Within vdW-DF-cx, Li4SiGeS6 (Cm, #8) ((001) plane strained biaxially by +3%) is found to have a volume per atom of 20.8 Å3/atom.
SiC (P3m1) was studied in Tersoff (force field), where its volume per atom equals 10.4 Å3/atom. When SiC (24-layer polytype, R3m) is measured, the volume is 10.37 Å³/atom (diffraction).
CsSnSbBr6 (P312, #149) was studied in PBEsol, where its volume per atom equals 42.1 Å3/atom.
Sr2Cu2CoO2S2 (I4/mmm, #139) was studied in MACE-MPA-0 (machine-learned potential) (remark: doubtful: it relaxed to a cell whose proportions differ from the given one's by over 8%), where its volume per atom equals 16.0 Å3/atom. In experiments on it, the volume is 15.68 Å³/atom (diffraction).
Within r²SCAN, HfCr2C2 (R-3m, #166) is found to have a volume per atom of 10.9 Å3/atom.
Within r²SCAN, alpha-tellurium dioxide (P41212, #92) is found to have a volume per atom of 14.9 Å3/atom. When it is measured, the volume is 14.70 Å³/atom (diffraction).
Mg5In (Amm2, #38) was studied in BLYP, where its volume per atom equals 23.9 Å3/atom.
Ag2CoSiTe4 (I-42m, #121) ((001) plane strained biaxially by +0.8%) was studied in PET-OMat-S (machine-learned potential), where its volume per atom equals 29.7 Å3/atom.